| Compound | Symmetry | Case | Method | Remark | Result | observed |
|---|---|---|---|---|---|---|
| CrB-type tantalum monoboride | - | Nb_Ta, 7.14% Nb doping | r²SCAN | - | average DOS within approximately ±0.4 eV of the Fermi level 0.201 states/eV per atom | - |
| SrV2O6 (strontium metavanadate) | C2/c, #15 | (001) slab, 5.6 Å thick layer | r²SCAN | - | electron affinity 5.33 eV | - |
| Ir3SeSTe4 | Cm | - | r²SCAN | - | calculated bandgap 0.00 eV | - |
| alpha-iron disilicide (101) surface | - | 11.9 Å thick layer | GGA-PBEsol | - | E_vac − EF 4.61 eV | FeSi2 (Cmce): work function 4.7 eV (film, ultraviolet photoelectron spectroscopy) |
| SrCa7N4H4 | R3m, #160 | - | PET-OMAD-S (machine-learned potential) | - | bulk modulus 55 GPa | - |
| MgC2 | P42/mnm | As substituting for Mg, 1 in 16 | DD-RSH-CAM | doubtful: the cell's symmetry or starting geometry may have kept it from a lower structure | calculated width of the largest electronic gap close to EF 2.505 eV; calculated ε(lowest unoccupied) − ε(highest occupied) 2.505 eV | - |
| Ba4SrAu5 | P4/mmm | - | GGA-PBEsol | without LO-TO splitting | top zone-centre optical mode 125 cm-1 | - |
| NiGe (nickel germanide) | P4/nmm, #129 | (001) slab, 9.6 Å thick layer | GGA-PBEsol | - | surface energy 1.43 J/m^2 | - |
| CaH4O2Br2 | C2/m, #12 | - | HSE | - | calculated bandgap 6.17 eV | - |
| FeGa3 (iron trigallide) | P4_2/mnm, #136 | Mn_Fe, substituted fraction x = 1/8 | GGA-PBEsol | - | ΔE_sub 0.57 eV | - |
| Hf3Cu2Zn3 | P-62m | Cd substituting for Cu, 1 in 6 | OFR2 | - | average DOS within approximately ±0.4 eV of the Fermi level 0.711 states/eV per atom | - |
| InGa4As5 | I-4m2, #119 | Te_As (site 2 of 3), substituted fraction x = 1/15 | r²SCAN | - | unit cell dimension a 4.107 Å; lattice parameter c 29.11 Å; mean dopant-site bond length (CN = 4) 2.714 Å; per-atom volume change ΔV/V0 2.995 % | - |
| NbCoP (100) surface | Pnma, #62 | 6.1 Å thick layer | HSE | - | calculated bandgap 0.00 eV | - |
| Ti2WCo3Ge3 | Amm2 | (010) surface, 15.7 Å film | r²SCAN | - | average DOS within approximately ±0.2 eV of the Fermi level 0.506 states/eV per atom; degree of spin polarisation around EF 4.27 %; largest local magnetic moment (spin contribution) 1.692 Bohr magnetons | - |
| Al4PSb3 | R3m, #160 | V_P^{0}, 32 atoms per supercell, pure elements as reference | GGA-PBEsol | - | formation enthalpy 3.09 eV | - |
| Hf4ZnC2Sb | P-6m2 | Ta substituting for Hf (site 1 of 2), 1 in 16 | r²SCAN | - | ΔE_sub 0.87 eV | - |